Simulation summary

According to HISS, Al2Pt2VTa (P-4m2) has a mixing enthalpy with respect to F-43m TaPtAl and F-43m VPtAl of 21.30 meV/atom.

At the DFT-PBEsol level, B2CSe (I-42d) (pressure: 5 GPa) shows a volume of 9.5 A^3/atom.

At the r2SCAN+D3(BJ)-ATM level, NbScO4 (C2/m) (biaxial ε∥ = +0.8%, (001) plane) shows an energy difference ΔE with respect to the unstrained lattice of 1.960 meV/atom and a mean in-plane stress σ∥ (positive = tensile) of 2.836 GPa.

At the DFT-PBEsol level, Al3CoRe2 (P4/mmm) shows a heat of formation of -0.17 eV atom⁻¹.

At the DFT (LDA) level, ordered AlTe0.5Se0.5 (P-6m2) shows a volume of 26.7 A^3/atom.

At the DFT-PBEsol level, YCa2S3 (P-3m1) ([0001] axis strained uniaxially by -3%) (remark: without LO-TO splitting) shows a top zone-centre optical mode of 310 cm⁻¹.

According to DFT-r2SCAN, TiZrBa2N4 (P4mm) (biaxial ε∥ = -1.2%, (001) plane) has an energy difference ΔE with respect to the unstrained lattice of 3.343 meV/atom and a mean in-plane stress σ∥ (positive = tensile) of -2.611 GPa.

According to DFT-HSE06, Ca4N2HI (R-3m) has a computed band-gap energy of 3.05 eV.

According to DFT-r2SCAN, AlGdO3 (R-3c) has a heat of formation of -3.57 eV atom⁻¹. When AlGdO3 (perovskite, Pnma) is measured, the formation enthalpy is -3.7001 eV/atom (298 K).

At the DFT-PBEsol level, IrRh5Si4 (C2/m) shows a heat of formation of -0.82 eV atom⁻¹.

According to DFT-PBEsol, Cr4MnCaSe8 (F-43m) ([111] axis strained uniaxially by +0.5%) has a net magnetization of 1.21 Bohr magnetons per atom.

At the DFT-r2SCAN level, ordered ZnS0.25Te0.75 (Amm2) shows a heat of formation of -0.62 eV atom⁻¹.

At the PBEsol+SOC level, Sn2AlGaCo4 (Pmmm) shows a DOS within ~0.2 eV of EF of 0.435 states/eV per atom, a largest local spin magnetic moment μ_spin of 0.653 μB and a max. abs. orbital moment on a single atom of 0.033 μB.

According to DD-r2SCANH+SOC, ZnAgRbS2 (C2/c) has a computed min. direct gap of 2.792 eV. Measurements on ZnAgRbS2 (alloy, I4/mmm) find a band gap of 2.05 eV (UV-vis diffuse reflectance).

At the DFT-r2SCAN level, Au3VSSe3 (R3m) shows a volume of 26.5 A^3/atom.

At the DFT-r2SCAN level, Al2CuAgTe4 (I-4) (biaxial ε∥ = +3%, (100) plane) shows a computed band-gap energy of 1.39 eV.